Computed values

1. FeCoGe2 (space group Pm-3m): r²SCAN volume 12 Å³ per atom
2. GeO2 (germanium oxide) (space group C2/m, No. 12): HSE06 volume 10 Å³ per atom [measured: GeO2 (P42/mnm): volume 9.26 Å³/atom (diffraction)]
3. Cs5InTe4 (space group P-42m): r2SCAN+rVV10 volume 54 Å³ per atom
4. InTaF3 (space group R-3, No. 148): r²SCAN volume 17 Å³ per atom
5. BaCu2O3 (space group P43212, No. 96): r2SCAN+U volume 14 Å³ per atom
6. Hf3Ti2Co2Pd13 (space group P4/mmm): r²SCAN volume 15 Å³ per atom
7. LaBi3O6 (space group C2/c): r2SCAN+rVV10 volume 18 Å³ per atom
8. Cu3Zn2O5 (space group P2, No. 3): r²SCAN volume 11 Å³ per atom
9. Sr3Ti2TcO9 (space group P-3m1, No. 164): r2SCAN+U volume 12 Å³ per atom
10. Y2HfFe6Ru3B6 (space group R-3m, No. 166): r²SCAN volume 12 Å³ per atom
11. Ba2MnAlN3 (space group P-1): r²SCAN volume 17 Å³ per atom
12. BaFeSn (space group P-1, No. 2): r²SCAN volume 30 Å³ per atom
13. CaPb2 (space group R-3m, No. 166): r2SCAN+rVV10 volume 33 Å³ per atom
14. Ag4CdFe2TiO8 (space group C2/m): r²SCAN volume 13 Å³ per atom
15. Ba2TaO5 (space group P-1, No. 2): r²SCAN volume 15 Å³ per atom
16. V2CuSn (space group P4/nmm, No. 129): r²SCAN volume 16 Å³ per atom